According to r2SCAN+rVV10, orthorhombic LaY2Bi3 [Immm] has a ρ × λ (worst axis) of 99.1 ×10⁻¹⁶ Ω m².

At the r2SCAN meta-GGA level, rhombohedral K2LiAlF6 shows an atomic volume of 12.4 Å3/atom. In experiments on it, the volume is 12.56 Å³/atom (diffraction).

According to r2SCAN meta-GGA, Zr3NiRh2Ga3 [P-62m] has a Fermi-level density of states of 0.49 per eV per atom.

According to r2SCAN meta-GGA, Cs4IrO6 [R-3c] has a formation energy per atom of -1.26 eV/atom.

According to r2SCAN meta-GGA, hexagonal LaCuIn [P-62m] has a plasma frequency of 2.51 eV, an RMS Fermi velocity of 3.23 ×10⁵ m/s, a resistivity–mean free path product (ρλ) of 26.5 ×10⁻¹⁶ Ω m², an ωp,min of 2.11 eV, a plasma frequency along the direction where it is highest of 3.17 eV and a resistivity × MFP along the best axis of 16.4 ×10⁻¹⁶ Ω m².

According to r2SCAN shifted to the HSE06 gap, tetragonal Mg2ZnWN4 [I-42m] has an optical absorption edge at 1 μm⁻¹ (direct transitions only) of 4.05 eV, a calculated energy difference ΔE (absorption onset minus band gap) of 0.84 eV, an optical absorption edge at 10 μm⁻¹ (direct transitions only) of 4.44 eV, a direct optical absorption coefficient α at λ = 589 nm of 0.00 per μm and a limiting efficiency of a 0.5-micrometre-thick solar cell based on the direct absorption spectrum of 0.1 %.

According to r2SCAN+U shifted to the HSE06 gap, monoclinic Y2ZnMnO6 [P21/c] has an index of refraction at 589 nm for light polarized 15° from the c-axis of 2.27, a principal refractive index at 589 nm (20° from a) of 2.30 and a refractive index for 589 nm light polarised parallel to the b-axis of 2.32.

According to r2SCAN meta-GGA, La2Y2Ge2N [I4/mmm] has a principal component of the electric field gradient at the germanium site of -2.48 ×10²¹ V/m², a Ge quadrupolar asymmetry parameter ηQ of 0.00, a size of the Ge NMR quadrupolar coupling CQ of 11.7 MHz, a position of the highest-frequency peak in the germanium NQR spectrum of 1.96 MHz, a principal component of the electric field gradient at the nitrogen site of 3.20 ×10²¹ V/m² and a N quadrupolar asymmetry parameter ηQ of 0.00.

According to r2SCAN+rVV10, monoclinic SrCuCrTe3 [P21/m] has a distance to the convex hull of 61 meV/atom, an energy of cohesion of 3.74 eV/atom, a volumetric mass density of 6.12 g/cm3 and a ΔHf (incl. SOC) of -0.839 eV/atom.

At the r2SCAN+rVV10 shifted to the HSE06 gap level, triclinic C7H6AgF3N2O2 [P-1] shows a refractive index at 589 nm in a direction 46° from the b axis of 1.55, an index of refraction at 589 nm for light polarized 30° from the c-axis of 1.81 and a principal refractive index at 589 nm (44° from a) of 1.85.

According to r2SCAN+rVV10, trigonal Cu3P2S8 [P-3m1] has a magnetization M of 0.23 μB per atom.

According to r2SCAN+rVV10, triclinic C16H18Cu4I4N6 [P-1] has an electron effective mass along a direction 5° from [100] of 7.4 m0 and an electron effective mass me* (2° off the b-axis) of 9.2 m0.

According to r2SCAN meta-GGA, monoclinic EuPd2(SO4)4 [C2/m] has a μ_Eu of 6.13 Bohr magnetons.

According to HSE06 hybrid DFT, monoclinic TlCu3Se2 [C2/m] has a calculated direct gap Eg^dir of 0.92 eV, a calculated E_gap with SO coupling of 0.62 eV and a calculated direct band gap with SOC of 0.85 eV.

At the r2SCAN meta-GGA level, rhombohedral Mg4Au2Zn [R-3m] shows a Fermi-level density of states of 0.28 per eV per atom.

According to r2SCAN+rVV10, trigonal CsBaTa6Cl18 [P-31c] has a size of the Ba NMR quadrupolar coupling CQ of 6.98 MHz, a position of the highest-frequency peak in the barium NQR spectrum of 3.49 MHz, a principal component of the electric field gradient at the tantalum site of -23.6 ×10²¹ V/m², a Ta quadrupolar asymmetry parameter ηQ of 0.04, a size of the Ta NMR quadrupolar coupling CQ of 1812 MHz and a position of the highest-frequency peak in the tantalum NQR spectrum of 388 MHz.